Computed values

Crystal; Symmetry; System; Functional; Result; experiment
beta-cristobalite silicon dioxide; I-42d, no. 122; -; DD-r²SCANH; calculated Eg^dir 10.58 eV; SiO2 (P42/mnm): optical gap 8.75 eV (single crystal, 290 K, optical absorption threshold)
MgZn4S4Se; R3m, no. 160; -; SCAN; calculated Eg^dir 2.312 eV; -
SrNiF6; R-3m, no. 166; biaxially strained by -3% in the (11-20) plane; HSE06; calculated Eg^dir 3.776 eV; -
Ga7NP6; I-4m2, no. 119; -; HSE06; "calculated Eg^dir 1.643 eV; hole effective mass (harmonic mean over directions) 0.251 m_e"; -
LiHfRhSn; F-43m, no. 216; -; HSE06; calculated Eg^dir 2.332 eV; -
Hg2Zn3SSe4; R3m; -; HSE06; "calculated Eg^dir 0.818 eV; hole effective mass (harmonic mean over directions) 0.266 m_e"; -
Be2Hg2ZnS5; I-4m2, no. 119; -; PBEsol; calculated Eg^dir 1.014 eV; -
TiRuTe; F-43m; on the lattice of ZrRuTe; evGW0@r²SCAN; calculated Eg^dir 0.645 eV; -
Ga2NP; P3m1, no. 156; -; HISS; calculated Eg^dir 0.156 eV; -
Sc4Ga3N7; R3m, no. 160; -; HSE06; calculated Eg^dir 2.340 eV; -
SiGe; P-6m2, no. 187; sheared by +1.2% between the [0001] and [11-20] axes; HSE06; "calculated Eg^dir 1.273 eV; energy relative to the unstrained structure 0.512 meV per atom; τ_shear 0.640 GPa"; -
Sc2InGaN4; P3m1, no. 156; +1.6% uniaxial strain parallel to [0001]; evGW0@r²SCAN; calculated Eg^dir 2.485 eV; -
BaMgSF2; P4mm, no. 99; -; MN12-SX; calculated Eg^dir 3.954 eV; -
SiBiTe3; R-3, no. 148; -; DD-r²SCANH; calculated Eg^dir 1.343 eV; band gap 0.25 eV (infrared absorption edge)
Ag2CS3; P21/m, no. 11; -; optB88-vdW; calculated Eg^dir 0.592 eV; -
magnesium orthosilicate (Mg2SiO4); Cmc21, no. 36; -; MS1; calculated Eg^dir 5.488 eV; Mg2SiO4 (forsterite, Pnma): band gap 8.8 eV
Ba2GaNbO6; Fm-3m, no. 225; biaxially strained by -3% in the (111) plane; optB88-vdW; calculated Eg^dir 3.226 eV; -
Cd3SSeTe; Imm2, no. 44; lattice fixed to that of Hg3SSeTe; MVS; calculated Eg^dir 1.708 eV; -
ScInN2; R-3m, no. 166; biaxially strained by +1.5% in the (0001) plane; HSE06; calculated Eg^dir 2.592 eV; -
Cs2PtP2; Cmcm, no. 63; -; WC; calculated Eg^dir 1.042 eV; -
Sr3BeN2O; P4/mmm, no. 123; -; HSE06; calculated Eg^dir 2.031 eV; -
NaCa2SbO; P4/mmm, no. 123; -; B3PW91; calculated Eg^dir 1.834 eV; -
quicklime (CaO); P42/mnm, no. 136; -; GW (G0W0@HSE06); calculated Eg^dir 5.216 eV; CaO (Fm-3m): smallest direct gap 7.08 eV (assigned to Γ though others put the least direct gap at X, at an unstated temperature)
FrRb3I4; Cmmm, no. 65; lattice fixed to that of FrK3I4; PBEsol+SOC; calculated Eg^dir 3.388 eV; -